tetragonal In₂Sr (P4/nmm, no. 129) by DFT-PBEsol => atomic volume 30.3 Å³/atom
Pd3Al (I4/mcm) by PET-OMat-S (machine-learned potential) => atomic volume 14.9 Å³/atom
monoclinic BaGaH₅ (P2₁, no. 4) by DFT-r2SCAN => atomic volume 14.0 Å³/atom
monoclinic AlIn₃S₂Sn₂ (C2, no. 5) by DFT-HSE06 => atomic volume 29.4 Å³/atom
Cd3ZnSTe3 (R3m), +3% biaxial strain in the (11-20) plane by DFT-PBEsol => atomic volume 31.1 Å³/atom
rhombohedral Cu₄NaP₃ (R3̄m, no. 166) by MACE-MPA-0 (machine-learned potential) => atomic volume 16.6 Å³/atom
tetragonal Li₂NaRbSe₂ (P4mm, no. 99) by DFT-r2SCAN => atomic volume 24.7 Å³/atom
hcp Al (P6₃/mmc, no. 194) by SCAN+rVV10 => atomic volume 16.3 Å³/atom; vs experiment: Al (Fm-3m): volume 16.60 Å³/atom (diffraction)
orthorhombic LaSbSiSn (Pmmm, no. 47) by PET-OMat-S (machine-learned potential) => atomic volume 25.5 Å³/atom
hexagonal AsLi₆Sb (P6̄m2, no. 187) by DFT (LDA) => atomic volume 16.9 Å³/atom
hexagonal Ga₃PdSr₂ (P6̄m2, no. 187) by DFT-HSE06 => atomic volume 25.3 Å³/atom
tetragonal BeC₂ (P4₂/mnm, no. 136) by rVV10 => atomic volume 10.1 Å³/atom